DFT results

Ga2PAs in Pmn21, +2% biaxial strain in the (001) plane
functional: HSE06@PBE
theoretical smallest direct gap: 1.660 eV
measured: GaP0.5As0.5 (alloy, F-43m): smallest direct gap 2.04 eV (polycrystal, 1e+17 carriers per cm³, 300 K, electroreflectance)

trigonal F9 Lu2 Y1 in P-3m1, no. 164, +3% [11-20] uniaxial strain
functional: PBEsol
density: 5.948 g/cm³
mean transverse strain: -0.575 %

CdZnHg2Te4 in P-42m
functional: Stillinger-Weber (force field)
remark: without LO-TO splitting
highest zone-center phonon: 249 cm⁻¹

B2 RuAl, biaxial ε∥ = +0.5%, (111) plane
functional: PBE
density of states within about 0.2 eV of the Fermi level: 0.799 states/eV per atom
mean Fermi velocity: 5.521 10⁵ m/s
energy relative to the unstrained cell: 0.935 meV/atom
mean in-plane stress, positive in tension: 2.023 GPa

rhombohedral Hg1 S1 Te1 Zn1 in R3m, no. 160
functional: PET-OMat-S (machine-learned potential)
elastic constant C44: 16.78 GPa

monoclinic Ge3 Pb1 Se4 in Pm, no. 6
functional: r²SCAN+rVV10
volume: 25 Å³ per atom

NiAg in Pm-3m
functional: PBEsol
magnetic moment: 0.1 μB per atom

Sn4S2SeTe in C2/m
functional: r2SCAN
shortest distance from Te to its first shell of neighbours: 3.091 Å
longest distance from Te to its first shell of neighbours: 3.133 Å

GaTe, sheet, -0.75% biaxial strain in its plane
functional: rev-vdW-DF2
hole mass (harmonic mean over directions): 2.296 m_e
energy relative to the unstrained cell: 0.936 meV/atom
mean in-plane stress, positive in tension: -0.553 N/m

cubic BaZrO3 in Pm-3m, no. 221, at 6 GPa
functional: rigid-ion Morse (force field)
remark: without LO-TO splitting
highest zone-center phonon: 877 cm⁻¹
measured: BaZrO3 (cubic perovskite, Pm-3m) at ambient pressure: highest zone-centre phonon 516 cm⁻¹ (single crystal, infrared reflectivity with Kramers-Kronig analysis)

orthorhombic Co1 Ni1 Si2 in Pmc2_1, no. 26, at 12 GPa
functional: r2SCAN
volume: 11 Å³ per atom

cubic perovskite SrZrO3
functional: PBEsol
lowest optical phonon at the zone centre (negative if imaginary): -79.62 cm⁻¹
mean electronic relative permittivity: 4.640
long-wavelength refractive index (mean over directions): 2.154
birefringence (extraordinary less ordinary index): 0.000